Relaxed structures from a DFT study of interstitial Ta in MoTe2 (P63/mmc)

They can include metastable forms and reference structures, such as a clean host or a free molecule. Learned potentials proposed many of the starting structures, and made any amorphous part.

A periodic cell (Mo18TaTe36, charge +3, net moment 2 μB), relaxed in HSE06:
55
Lattice="10.6266 0 0 5.3133 9.2029 0 0 0 14.1809" pbc="T T T"
Ta 15.938 9.202 0
Te 5.31 1.023 1.799
Te 3.537 4.096 1.794
Te 7.09 4.098 1.786
Te 10.628 4.105 1.812
Te 8.866 7.159 1.815
Te 12.395 7.161 1.813
Te 1.776 1.026 1.879
Te 8.847 1.049 1.852
Te 5.33 7.145 1.857
Mo 3.561 2.062 3.57
Mo 7.06 2.06 3.567
Mo 10.618 2.079 3.611
Mo 5.308 5.086 3.566
Mo 8.847 5.109 3.582
Mo 12.401 5.111 3.583
Mo 7.108 8.159 3.616
Mo 10.626 8.188 3.585
Mo 14.148 8.172 3.594
Te 1.788 1.037 5.36
Te 5.315 1.038 5.356
Te 8.838 1.035 5.358
Te 3.55 4.093 5.356
Te 7.077 4.09 5.353
Te 10.628 4.112 5.37
Te 5.31 7.142 5.359
Te 8.873 7.151 5.374
Te 12.399 7.162 5.363
Te 3.541 2.041 8.812
Te 7.066 2.051 8.8
Te 10.63 2.062 8.815
Te 5.312 5.09 8.804
Te 8.863 5.113 8.823
Te 12.389 5.11 8.818
Te 7.102 8.168 8.816
Te 10.624 8.165 8.819
Te 14.152 8.166 8.815
Mo 1.791 1.03 10.58
Mo 5.314 1.015 10.589
Mo 8.831 1.045 10.557
Mo 3.538 4.093 10.591
Mo 7.092 4.093 10.591
Mo 10.631 4.116 10.609
Mo 5.322 7.124 10.562
Mo 8.88 7.144 10.608
Mo 12.378 7.141 10.605
Te 10.609 2.056 12.318
Te 7.091 8.155 12.323
Te 14.165 8.178 12.294
Te 3.544 2.042 12.36
Te 7.074 2.044 12.359
Te 5.311 5.098 12.362
Te 8.849 5.104 12.387
Te 12.403 5.107 12.38
Te 10.629 8.18 12.375

A periodic cell (Mo18TaTe36, charge -3, net moment 2 μB), relaxed in HSE06 with forces of up to 0.14 eV/Å left:
55
Lattice="10.6266 0 0 5.3133 9.2029 0 0 0 14.1809" pbc="T T T"
Ta 3.548 2.102 0.496
Te 8.855 1.045 1.828
Te 7.146 4.068 1.791
Te 10.585 4.065 1.809
Te 1.619 0.955 1.881
Te 5.482 0.957 1.864
Te 5.303 7.14 1.895
Te 8.856 7.147 1.866
Te 12.39 7.161 1.866
Te 3.535 4.289 1.975
Mo 3.576 1.959 3.544
Mo 8.854 5.075 3.628
Mo 10.621 8.144 3.648
Mo 14.138 8.261 3.621
Mo 7.176 2.1 3.655
Mo 10.514 2.086 3.665
Mo 5.526 5.06 3.653
Mo 12.183 5.131 3.662
Mo 7.091 8.126 3.653
Te 1.784 1.05 5.34
Te 3.531 4.078 5.288
Te 5.323 1.046 5.358
Te 5.282 7.144 5.386
Te 8.859 7.139 5.406
Te 12.404 7.177 5.415
Te 8.843 1.018 5.458
Te 7.157 4.076 5.488
Te 10.566 4.077 5.479
Te 7.124 2.085 8.709
Te 10.57 2.073 8.696
Te 12.367 5.121 8.749
Te 3.535 2.012 8.832
Te 5.343 5.127 8.75
Te 10.626 8.144 8.757
Te 7.094 8.16 8.767
Te 8.863 5.093 8.853
Te 14.174 8.205 8.86
Mo 1.55 1.018 10.507
Mo 5.52 0.991 10.504
Mo 3.544 4.209 10.5
Mo 8.853 1.14 10.562
Mo 7.05 4.044 10.569
Mo 10.672 4.016 10.568
Mo 5.369 7.135 10.56
Mo 12.354 7.132 10.554
Mo 8.869 7.167 10.574
Te 3.539 1.976 12.038
Te 5.297 5.099 12.347
Te 8.863 5.086 12.3
Te 12.412 5.098 12.344
Te 7.086 8.201 12.339
Te 10.641 8.183 12.346
Te 14.17 8.202 12.271
Te 10.61 2.046 12.408
Te 7.079 2.056 12.395

A periodic cell (Mo18TaTe36, charge +5), relaxed in HSE06:
55
Lattice="10.6266 0 0 5.3133 9.2029 0 0 0 14.1809" pbc="T T T"
Ta 15.927 9.197 0.377
Te 5.313 1.033 1.72
Te 1.94 1.123 1.715
Te 8.685 1.131 1.737
Te 3.545 4.093 1.712
Te 7.089 4.097 1.674
Te 10.633 4.139 1.693
Te 5.316 6.959 1.74
Te 8.898 7.147 1.694
Te 12.361 7.143 1.69
Mo 10.635 2.043 3.396
Mo 7.086 8.191 3.397
Mo 14.158 8.178 3.402
Mo 3.582 2.075 3.504
Mo 7.024 2.102 3.501
Mo 5.327 5.029 3.501
Mo 8.829 5.1 3.475
Mo 12.407 5.115 3.485
Mo 10.63 8.189 3.488
Te 1.752 1.016 5.215
Te 8.871 1.027 5.203
Te 10.624 4.064 5.23
Te 5.32 7.172 5.2
Te 8.827 7.173 5.233
Te 12.43 7.179 5.249
Te 5.317 1.025 5.305
Te 3.539 4.101 5.308
Te 7.099 4.101 5.323
Te 3.537 2.04 8.883
Te 7.078 2.045 8.886
Te 10.626 2.061 8.915
Te 5.311 5.1 8.892
Te 8.879 5.122 8.933
Te 12.368 5.119 8.932
Te 10.622 8.143 8.931
Te 7.099 8.166 8.916
Te 14.155 8.168 8.921
Mo 1.785 1.028 10.67
Mo 5.312 1.021 10.667
Mo 8.842 1.038 10.668
Mo 3.539 4.088 10.672
Mo 7.095 4.094 10.678
Mo 10.627 4.09 10.732
Mo 5.321 7.136 10.671
Mo 8.857 7.154 10.73
Mo 12.402 7.156 10.729
Te 3.548 2.042 12.437
Te 7.069 2.044 12.439
Te 5.309 5.094 12.441
Te 10.624 1.971 12.464
Te 8.835 5.098 12.481
Te 12.412 5.1 12.465
Te 7.024 8.21 12.466
Te 10.627 8.193 12.459
Te 14.232 8.215 12.455

A periodic cell (Mo18TaTe36, charge -2, net moment 1 μB), relaxed in HSE06 with forces of up to 0.11 eV/Å left:
55
Lattice="10.6266 0 0 5.3133 9.2029 0 0 0 14.1809" pbc="T T T"
Te 10.636 4.197 1.577
Te 8.954 7.121 1.575
Te 12.251 7.072 1.565
Te 8.82 1.111 1.744
Te 5.367 7.083 1.74
Te 1.802 1.05 1.805
Te 5.332 0.987 1.795
Te 3.51 4.133 1.794
Te 7.182 4.157 1.794
Mo 3.589 2.079 3.53
Mo 7.043 2.103 3.528
Mo 10.591 2.482 3.53
Mo 5.332 5.057 3.531
Mo 12.241 5.139 3.53
Mo 9.066 5.239 3.529
Mo 7.447 7.928 3.527
Mo 13.672 7.875 3.531
Mo 10.576 8.039 3.529
Ta 15.837 9.138 3.528
Te 1.802 1.048 5.253
Te 5.333 0.987 5.262
Te 8.819 1.109 5.312
Te 3.509 4.131 5.268
Te 7.184 4.154 5.265
Te 5.368 7.084 5.319
Te 10.634 4.198 5.482
Te 8.952 7.124 5.483
Te 12.246 7.075 5.495
Te 3.545 2.047 8.841
Te 7.082 2.049 8.839
Te 10.627 2.046 8.846
Te 5.315 5.107 8.838
Te 12.403 5.111 8.85
Te 7.084 8.182 8.847
Te 8.851 5.111 8.852
Te 10.627 8.188 8.851
Te 14.172 8.183 8.852
Mo 1.777 1.029 10.62
Mo 5.319 1.035 10.62
Mo 8.856 1.037 10.621
Mo 3.555 4.091 10.62
Mo 7.08 4.089 10.62
Mo 10.634 4.091 10.62
Mo 5.323 7.152 10.619
Mo 8.86 7.166 10.62
Mo 12.401 7.162 10.62
Te 3.545 2.047 12.4
Te 7.081 2.049 12.402
Te 10.628 2.046 12.395
Te 5.316 5.108 12.402
Te 8.851 5.11 12.388
Te 12.404 5.11 12.389
Te 7.084 8.181 12.393
Te 10.628 8.187 12.391
Te 14.172 8.182 12.388

A periodic cell (Mo18TaTe36, charge +4, net moment 1 μB), relaxed in HSE06:
55
Lattice="10.6266 0 0 5.3133 9.2029 0 0 0 14.1809" pbc="T T T"
Ta 15.931 9.198 0.011
Te 1.785 1.036 1.83
Te 5.3 1.018 1.781
Te 8.841 1.083 1.81
Te 3.528 4.09 1.776
Te 7.088 4.095 1.761
Te 10.629 4.119 1.786
Te 5.353 7.12 1.812
Te 8.88 7.152 1.788
Te 12.382 7.154 1.79
Mo 7.052 2.059 3.543
Mo 5.306 5.079 3.541
Mo 14.159 8.177 3.535
Mo 3.553 2.058 3.553
Mo 10.622 2.085 3.574
Mo 8.842 5.106 3.562
Mo 12.402 5.109 3.566
Mo 7.114 8.161 3.573
Mo 10.624 8.19 3.57
Te 1.777 1.03 5.333
Te 5.312 1.04 5.341
Te 8.842 1.03 5.318
Te 3.55 4.09 5.34
Te 7.072 4.085 5.335
Te 10.626 4.108 5.35
Te 5.31 7.147 5.317
Te 12.419 7.173 5.333
Te 8.865 7.154 5.351
Te 3.523 2.032 8.837
Te 7.075 2.049 8.822
Te 5.314 5.095 8.823
Te 8.87 5.119 8.843
Te 12.388 5.113 8.836
Te 10.626 8.161 8.835
Te 14.161 8.172 8.841
Te 10.629 2.057 8.855
Te 7.098 8.172 8.854
Mo 1.783 1.027 10.631
Mo 5.315 1.014 10.603
Mo 8.826 1.042 10.6
Mo 3.538 4.094 10.606
Mo 7.097 4.096 10.612
Mo 10.634 4.119 10.635
Mo 5.318 7.119 10.599
Mo 8.885 7.147 10.634
Mo 12.386 7.145 10.622
Te 14.158 8.169 12.344
Te 3.558 2.049 12.382
Te 7.061 2.051 12.384
Te 10.592 2.069 12.365
Te 5.311 5.085 12.387
Te 8.851 5.108 12.412
Te 12.411 5.112 12.399
Te 7.089 8.132 12.366
Te 10.638 8.186 12.393

A periodic cell (Mo18TaTe36, charge +1), relaxed in HSE06:
55
Lattice="10.6266 0 0 5.3133 9.2029 0 0 0 14.1809" pbc="T T T"
Te 10.594 4.177 1.549
Te 8.785 1.178 1.626
Te 7.227 4.064 1.616
Te 5.305 1.069 1.74
Te 5.506 7.038 1.664
Te 8.966 7.117 1.658
Te 12.392 7.263 1.787
Te 1.678 1.031 1.876
Te 3.562 4.189 1.854
Mo 3.566 2.055 3.529
Mo 7.019 2.171 3.529
Mo 10.448 2.436 3.531
Mo 5.725 5.011 3.53
Mo 8.925 5.091 3.529
Mo 12.053 5.115 3.529
Mo 14.228 6.461 3.53
Mo 7.316 7.973 3.529
Mo 10.539 8.247 3.527
Ta 15.448 9.044 3.529
Te 1.679 1.03 5.184
Te 3.562 4.188 5.208
Te 5.306 1.067 5.317
Te 12.393 7.265 5.27
Te 8.786 1.177 5.432
Te 7.228 4.064 5.443
Te 5.507 7.038 5.395
Te 8.966 7.117 5.398
Te 10.595 4.177 5.51
Te 3.541 2.049 8.842
Te 7.083 2.043 8.857
Te 10.635 2.046 8.852
Te 5.318 5.107 8.854
Te 8.863 5.116 8.859
Te 12.409 5.122 8.854
Te 7.099 8.184 8.852
Te 10.637 8.188 8.852
Te 14.185 8.182 8.853
Mo 1.783 1.03 10.62
Mo 5.312 1.032 10.621
Mo 8.868 1.029 10.621
Mo 3.551 4.091 10.62
Mo 7.093 4.093 10.62
Mo 10.642 4.096 10.62
Mo 5.332 7.16 10.62
Mo 8.873 7.169 10.62
Mo 12.415 7.171 10.622
Te 3.541 2.049 12.398
Te 7.083 2.044 12.384
Te 10.636 2.046 12.387
Te 5.319 5.107 12.385
Te 8.863 5.115 12.381
Te 12.409 5.12 12.387
Te 7.099 8.185 12.389
Te 10.637 8.187 12.39
Te 14.186 8.181 12.389

A periodic cell (Mo18TaTe36, charge +2, net moment 1 μB), relaxed in DD-RSH-CAM with forces of up to 0.13 eV/Å left:
55
Lattice="10.6266 0 0 5.3133 9.2029 0 0 0 14.1809" pbc="T T T"
Te 10.599 4.192 1.528
Te 8.818 1.218 1.556
Te 7.224 4.068 1.622
Te 8.948 7.116 1.637
Te 5.494 7.044 1.669
Te 1.683 1.02 1.849
Te 5.324 1.057 1.755
Te 3.547 4.18 1.847
Te 12.388 7.254 1.755
Mo 3.533 2.04 3.529
Mo 7.095 2.144 3.529
Mo 10.516 2.436 3.531
Mo 5.69 5.001 3.53
Mo 8.923 5.102 3.529
Mo 12.03 5.132 3.53
Mo 14.205 6.464 3.531
Mo 7.315 8 3.529
Mo 10.53 8.188 3.527
Ta 15.375 9.076 3.528
Te 1.684 1.019 5.211
Te 3.548 4.179 5.216
Te 5.324 1.055 5.301
Te 12.387 7.255 5.303
Te 7.225 4.066 5.439
Te 5.495 7.044 5.391
Te 8.949 7.115 5.42
Te 8.818 1.217 5.5
Te 10.6 4.191 5.531
Te 3.543 2.047 8.836
Te 5.318 5.107 8.849
Te 7.1 8.183 8.848
Te 10.637 8.185 8.848
Te 14.187 8.182 8.85
Te 7.083 2.042 8.855
Te 10.639 2.046 8.852
Te 8.862 5.114 8.855
Te 12.411 5.122 8.852
Mo 1.789 1.028 10.62
Mo 5.311 1.03 10.62
Mo 8.871 1.03 10.622
Mo 3.554 4.089 10.62
Mo 7.093 4.093 10.619
Mo 10.644 4.098 10.62
Mo 5.333 7.159 10.62
Mo 8.874 7.168 10.62
Mo 12.416 7.171 10.622
Te 3.543 2.047 12.403
Te 7.081 2.043 12.385
Te 10.64 2.046 12.388
Te 5.32 5.106 12.389
Te 8.861 5.114 12.384
Te 12.411 5.12 12.39
Te 7.101 8.184 12.392
Te 10.636 8.186 12.394
Te 14.188 8.181 12.392

A periodic cell (Mo18TaTe36, charge +1, net moment 2 μB), relaxed in DD-RSH-CAM:
55
Lattice="10.6266 0 0 5.3133 9.2029 0 0 0 14.1809" pbc="T T T"
Te 10.587 4.186 1.538
Te 8.82 1.201 1.617
Te 7.213 4.054 1.623
Te 8.967 7.112 1.65
Te 5.3 1.078 1.741
Te 5.521 7.023 1.668
Te 1.696 1.018 1.841
Te 3.528 4.198 1.849
Te 12.378 7.269 1.763
Mo 3.531 2.057 3.529
Mo 7.048 2.14 3.529
Mo 10.554 2.43 3.53
Mo 5.672 4.983 3.53
Mo 8.907 5.084 3.529
Mo 12.021 5.146 3.53
Mo 14.202 6.477 3.531
Mo 7.34 7.999 3.528
Mo 10.546 8.232 3.527
Ta 15.485 9.037 3.529
Te 1.696 1.017 5.217
Te 3.527 4.196 5.214
Te 5.3 1.075 5.315
Te 12.377 7.27 5.295
Te 8.819 1.198 5.439
Te 7.214 4.052 5.435
Te 5.522 7.024 5.392
Te 8.968 7.112 5.407
Te 10.586 4.185 5.521
Te 3.541 2.05 8.838
Te 10.635 2.047 8.849
Te 5.318 5.105 8.849
Te 12.408 5.124 8.85
Te 7.096 8.184 8.848
Te 10.636 8.187 8.848
Te 14.185 8.181 8.848
Te 7.083 2.042 8.852
Te 8.859 5.116 8.856
Mo 1.784 1.03 10.62
Mo 5.311 1.032 10.62
Mo 8.869 1.029 10.621
Mo 3.551 4.092 10.62
Mo 7.091 4.091 10.62
Mo 10.642 4.099 10.62
Mo 5.331 7.158 10.62
Mo 8.87 7.17 10.62
Mo 12.415 7.172 10.622
Te 3.541 2.049 12.402
Te 7.083 2.042 12.389
Te 10.637 2.048 12.39
Te 5.318 5.105 12.391
Te 8.86 5.115 12.384
Te 12.408 5.121 12.392
Te 7.096 8.185 12.393
Te 10.635 8.187 12.394
Te 14.186 8.181 12.394

A periodic cell (Mo18TaTe36, net moment 1 μB), relaxed in DD-RSH-CAM:
55
Lattice="10.6266 0 0 5.3133 9.2029 0 0 0 14.1809" pbc="T T T"
Te 7.214 4.05 1.617
Te 10.582 4.172 1.554
Te 5.28 1.089 1.722
Te 8.785 1.161 1.658
Te 5.532 7.024 1.659
Te 8.987 7.115 1.659
Te 12.386 7.279 1.784
Te 1.692 1.026 1.861
Te 3.542 4.206 1.852
Mo 3.558 2.069 3.529
Mo 6.992 2.151 3.529
Mo 10.495 2.422 3.531
Mo 5.7 4.998 3.53
Mo 8.909 5.082 3.529
Mo 12.041 5.13 3.531
Mo 14.222 6.477 3.532
Mo 7.347 7.974 3.528
Mo 10.552 8.287 3.528
Ta 15.533 9.014 3.529
Te 1.693 1.025 5.198
Te 3.541 4.204 5.211
Te 5.281 1.087 5.335
Te 12.385 7.279 5.275
Te 8.783 1.159 5.399
Te 7.215 4.049 5.442
Te 5.534 7.025 5.401
Te 8.987 7.115 5.398
Te 10.581 4.172 5.506
Te 7.084 2.042 8.849
Te 10.632 2.046 8.845
Te 3.538 2.051 8.837
Te 5.318 5.105 8.848
Te 12.405 5.123 8.847
Te 7.096 8.185 8.847
Te 10.637 8.189 8.847
Te 14.184 8.181 8.846
Te 8.861 5.118 8.854
Mo 1.78 1.031 10.619
Mo 5.312 1.035 10.62
Mo 8.867 1.028 10.621
Mo 3.548 4.094 10.619
Mo 7.092 4.091 10.62
Mo 10.641 4.096 10.62
Mo 5.331 7.159 10.619
Mo 8.871 7.171 10.62
Mo 12.414 7.171 10.621
Te 7.084 2.042 12.391
Te 10.633 2.046 12.393
Te 3.538 2.051 12.402
Te 5.318 5.106 12.39
Te 8.861 5.116 12.386
Te 12.406 5.121 12.392
Te 7.096 8.186 12.393
Te 10.637 8.189 12.395
Te 14.185 8.18 12.395

A periodic cell (Mo18TaTe36, charge -1), relaxed in DD-RSH-CAM:
55
Lattice="10.6266 0 0 5.3133 9.2029 0 0 0 14.1809" pbc="T T T"
Te 7.208 4.033 1.617
Te 10.579 4.163 1.56
Te 5.251 1.115 1.706
Te 8.779 1.157 1.702
Te 5.544 7.013 1.654
Te 9.013 7.107 1.676
Te 12.4 7.322 1.812
Te 1.691 1.003 1.85
Te 3.528 4.217 1.857
Mo 3.538 2.069 3.529
Mo 6.944 2.142 3.529
Mo 10.532 2.409 3.531
Mo 5.708 4.992 3.53
Mo 8.897 5.048 3.53
Mo 12.023 5.154 3.531
Mo 14.244 6.467 3.533
Mo 7.365 7.959 3.527
Mo 10.563 8.355 3.528
Ta 15.573 8.97 3.53
Te 1.692 1.002 5.207
Te 3.525 4.215 5.206
Te 12.399 7.322 5.248
Te 5.25 1.115 5.351
Te 8.777 1.154 5.357
Te 7.209 4.032 5.442
Te 5.546 7.013 5.407
Te 9.013 7.108 5.381
Te 10.577 4.163 5.5
Te 7.085 2.042 8.846
Te 10.63 2.047 8.842
Te 3.536 2.054 8.838
Te 5.318 5.104 8.847
Te 12.404 5.126 8.843
Te 7.096 8.185 8.844
Te 10.636 8.191 8.845
Te 14.184 8.182 8.844
Te 8.86 5.118 8.853
Mo 1.776 1.031 10.619
Mo 5.312 1.036 10.62
Mo 8.867 1.029 10.621
Mo 3.545 4.098 10.62
Mo 7.092 4.089 10.62
Mo 10.641 4.097 10.619
Mo 5.331 7.158 10.619
Mo 8.87 7.172 10.62
Mo 12.413 7.172 10.621
Te 7.085 2.041 12.394
Te 10.632 2.047 12.396
Te 3.535 2.053 12.401
Te 5.318 5.106 12.393
Te 8.861 5.116 12.387
Te 12.404 5.124 12.396
Te 7.095 8.186 12.396
Te 10.636 8.191 12.397
Te 14.185 8.181 12.396

A periodic cell (Mo18TaTe36, charge +3, net moment 2 μB), relaxed in DD-RSH-CAM:
55
Lattice="10.6266 0 0 5.3133 9.2029 0 0 0 14.1809" pbc="T T T"
Ta 15.938 9.202 0
Te 5.311 1.024 1.796
Te 3.538 4.096 1.791
Te 7.09 4.098 1.781
Te 10.629 4.105 1.807
Te 8.867 7.159 1.81
Te 12.395 7.161 1.811
Te 1.78 1.028 1.877
Te 8.843 1.047 1.854
Te 5.327 7.143 1.859
Mo 3.562 2.063 3.572
Mo 7.059 2.061 3.569
Mo 10.618 2.081 3.612
Mo 5.309 5.085 3.568
Mo 8.847 5.109 3.582
Mo 12.401 5.11 3.583
Mo 7.11 8.157 3.617
Mo 10.625 8.188 3.587
Mo 14.145 8.171 3.601
Te 1.787 1.037 5.364
Te 5.316 1.038 5.362
Te 8.839 1.037 5.365
Te 3.55 4.094 5.363
Te 7.079 4.091 5.359
Te 10.628 4.113 5.374
Te 5.311 7.142 5.365
Te 8.873 7.151 5.379
Te 12.397 7.161 5.37
Te 3.543 2.042 8.804
Te 7.065 2.052 8.795
Te 10.628 2.061 8.808
Te 5.311 5.089 8.799
Te 8.861 5.112 8.816
Te 12.389 5.109 8.812
Te 7.101 8.166 8.809
Te 10.623 8.164 8.813
Te 14.152 8.166 8.81
Mo 1.793 1.032 10.573
Mo 5.314 1.015 10.587
Mo 8.83 1.046 10.557
Mo 3.538 4.093 10.591
Mo 7.092 4.094 10.592
Mo 10.63 4.117 10.607
Mo 5.323 7.122 10.562
Mo 8.88 7.142 10.605
Mo 12.377 7.14 10.602
Te 10.612 2.058 12.316
Te 7.095 8.157 12.321
Te 14.161 8.176 12.295
Te 3.544 2.041 12.363
Te 7.073 2.044 12.364
Te 5.311 5.098 12.367
Te 8.849 5.104 12.393
Te 12.402 5.107 12.384
Te 10.628 8.179 12.378

A periodic cell (Mo18TaTe36, charge -3, net moment 2 μB), relaxed in DD-RSH-CAM:
55
Lattice="10.6266 0 0 5.3133 9.2029 0 0 0 14.1809" pbc="T T T"
Ta 3.55 2.104 0.491
Te 5.488 0.956 1.848
Te 8.854 1.04 1.815
Te 7.137 4.067 1.787
Te 10.588 4.067 1.812
Te 12.392 7.169 1.85
Te 1.619 0.955 1.878
Te 5.305 7.137 1.892
Te 8.859 7.149 1.857
Te 3.526 4.283 1.981
Mo 3.592 1.958 3.554
Mo 8.849 5.079 3.625
Mo 10.627 8.149 3.647
Mo 14.135 8.256 3.619
Mo 7.174 2.093 3.654
Mo 10.509 2.073 3.664
Mo 5.509 5.056 3.655
Mo 12.194 5.157 3.664
Mo 7.095 8.128 3.651
Te 1.784 1.05 5.343
Te 3.523 4.072 5.299
Te 5.333 1.041 5.369
Te 5.284 7.145 5.388
Te 8.861 7.14 5.408
Te 12.405 7.19 5.428
Te 8.842 1.016 5.466
Te 7.154 4.075 5.488
Te 10.564 4.075 5.474
Te 7.124 2.085 8.707
Te 10.565 2.076 8.69
Te 5.347 5.129 8.747
Te 12.362 5.122 8.746
Te 3.538 2.018 8.819
Te 8.861 5.09 8.843
Te 10.625 8.141 8.755
Te 7.098 8.161 8.769
Te 14.173 8.199 8.854
Mo 1.554 1.03 10.501
Mo 5.513 0.988 10.501
Mo 3.543 4.212 10.497
Mo 8.853 1.131 10.562
Mo 7.055 4.046 10.573
Mo 10.664 4.019 10.57
Mo 5.364 7.135 10.562
Mo 12.357 7.13 10.557
Mo 8.876 7.155 10.577
Te 3.541 1.983 12.031
Te 8.863 5.082 12.318
Te 7.088 8.206 12.339
Te 14.169 8.197 12.284
Te 10.61 2.046 12.413
Te 7.078 2.055 12.399
Te 5.296 5.099 12.355
Te 12.411 5.095 12.35
Te 10.642 8.182 12.353

A periodic cell (Mo18TaTe36, charge +5), relaxed in DD-RSH-CAM:
55
Lattice="10.6266 0 0 5.3133 9.2029 0 0 0 14.1809" pbc="T T T"
Ta 15.926 9.197 0.354
Te 5.314 1.035 1.734
Te 1.933 1.12 1.735
Te 3.547 4.093 1.724
Te 7.089 4.097 1.686
Te 10.633 4.136 1.708
Te 8.895 7.149 1.709
Te 12.364 7.144 1.706
Te 8.691 1.124 1.759
Te 5.314 6.968 1.761
Mo 10.635 2.049 3.424
Mo 7.091 8.189 3.425
Mo 14.15 8.174 3.432
Mo 3.583 2.076 3.523
Mo 7.025 2.104 3.521
Mo 5.329 5.028 3.521
Mo 8.828 5.1 3.493
Mo 12.408 5.113 3.503
Mo 10.63 8.191 3.506
Te 1.755 1.018 5.244
Te 8.871 1.028 5.232
Te 5.321 7.171 5.229
Te 5.318 1.024 5.328
Te 3.539 4.102 5.332
Te 7.101 4.103 5.348
Te 10.624 4.069 5.255
Te 8.831 7.172 5.259
Te 12.424 7.176 5.276
Te 3.538 2.041 8.861
Te 7.077 2.045 8.864
Te 10.625 2.057 8.889
Te 5.311 5.1 8.87
Te 8.876 5.12 8.903
Te 12.369 5.118 8.903
Te 10.622 8.145 8.903
Te 7.096 8.167 8.89
Te 14.158 8.169 8.895
Mo 1.789 1.03 10.649
Mo 5.312 1.018 10.648
Mo 8.839 1.04 10.648
Mo 3.538 4.09 10.653
Mo 7.099 4.097 10.659
Mo 10.625 4.09 10.707
Mo 5.322 7.134 10.652
Mo 8.857 7.152 10.704
Mo 12.401 7.155 10.704
Te 3.547 2.042 12.422
Te 7.069 2.044 12.425
Te 10.624 1.979 12.447
Te 5.309 5.094 12.428
Te 12.407 5.101 12.448
Te 10.627 8.187 12.443
Te 14.224 8.21 12.439
Te 8.839 5.1 12.467
Te 7.033 8.205 12.45

A periodic cell (Mo18TaTe36, charge -2, net moment 1 μB), relaxed in DD-RSH-CAM with forces of up to 0.15 eV/Å left:
55
Lattice="10.6266 0 0 5.3133 9.2029 0 0 0 14.1809" pbc="T T T"
Te 10.636 4.195 1.572
Te 8.954 7.12 1.569
Te 12.255 7.073 1.555
Te 8.817 1.111 1.734
Te 5.369 7.082 1.723
Te 5.331 0.985 1.791
Te 1.806 1.051 1.799
Te 3.507 4.135 1.789
Te 7.181 4.158 1.787
Mo 3.589 2.081 3.53
Mo 7.046 2.104 3.528
Mo 10.591 2.48 3.53
Mo 5.331 5.065 3.531
Mo 12.239 5.142 3.53
Mo 9.064 5.237 3.529
Mo 7.446 7.927 3.527
Mo 13.673 7.872 3.531
Mo 10.578 8.035 3.53
Ta 15.836 9.136 3.528
Te 1.807 1.049 5.259
Te 5.333 0.984 5.265
Te 8.816 1.11 5.322
Te 3.507 4.133 5.272
Te 7.183 4.156 5.272
Te 5.369 7.083 5.336
Te 10.633 4.197 5.487
Te 8.951 7.123 5.489
Te 12.25 7.076 5.505
Te 3.545 2.046 8.836
Te 7.082 2.049 8.834
Te 10.627 2.045 8.842
Te 5.314 5.107 8.833
Te 8.85 5.11 8.849
Te 12.404 5.11 8.846
Te 7.083 8.182 8.843
Te 10.627 8.188 8.847
Te 14.172 8.183 8.849
Mo 1.778 1.03 10.62
Mo 5.319 1.036 10.62
Mo 8.856 1.038 10.621
Mo 3.556 4.091 10.62
Mo 7.078 4.089 10.62
Mo 10.634 4.091 10.62
Mo 5.324 7.151 10.619
Mo 8.86 7.167 10.62
Mo 12.4 7.161 10.62
Te 3.545 2.047 12.404
Te 7.081 2.049 12.407
Te 10.628 2.045 12.399
Te 5.316 5.108 12.407
Te 8.85 5.109 12.391
Te 12.405 5.109 12.392
Te 7.084 8.181 12.396
Te 10.628 8.187 12.394
Te 14.172 8.182 12.391

A periodic cell (Mo18TaTe36, charge +4, net moment 1 μB), relaxed in DD-RSH-CAM:
55
Lattice="10.6266 0 0 5.3133 9.2029 0 0 0 14.1809" pbc="T T T"
Ta 15.933 9.199 0.009
Te 1.784 1.033 1.831
Te 5.299 1.018 1.778
Te 8.84 1.085 1.813
Te 3.529 4.09 1.772
Te 7.088 4.096 1.755
Te 10.629 4.121 1.781
Te 5.357 7.12 1.818
Te 8.883 7.151 1.785
Te 12.378 7.152 1.789
Mo 7.05 2.059 3.545
Mo 5.306 5.078 3.544
Mo 14.151 8.173 3.537
Mo 3.55 2.058 3.556
Mo 10.623 2.096 3.58
Mo 8.842 5.105 3.564
Mo 12.402 5.106 3.571
Mo 7.126 8.156 3.58
Mo 10.623 8.191 3.576
Te 1.775 1.03 5.342
Te 8.843 1.03 5.323
Te 7.073 4.086 5.344
Te 5.311 7.149 5.323
Te 12.419 7.173 5.345
Te 5.312 1.042 5.352
Te 3.551 4.091 5.352
Te 10.627 4.112 5.363
Te 8.868 7.153 5.366
Te 3.523 2.032 8.826
Te 7.071 2.051 8.808
Te 10.628 2.055 8.848
Te 5.313 5.091 8.811
Te 8.869 5.117 8.833
Te 12.387 5.112 8.824
Te 7.097 8.172 8.848
Te 10.627 8.159 8.824
Te 14.163 8.173 8.832
Mo 1.789 1.031 10.63
Mo 5.316 1.012 10.597
Mo 8.815 1.047 10.593
Mo 3.538 4.097 10.602
Mo 7.097 4.098 10.609
Mo 10.635 4.12 10.633
Mo 5.317 7.108 10.594
Mo 8.887 7.147 10.632
Mo 12.389 7.145 10.62
Te 14.158 8.171 12.344
Te 3.559 2.05 12.384
Te 7.057 2.052 12.388
Te 10.588 2.072 12.359
Te 5.31 5.083 12.391
Te 8.852 5.107 12.418
Te 12.411 5.112 12.402
Te 7.092 8.128 12.363
Te 10.64 8.185 12.396
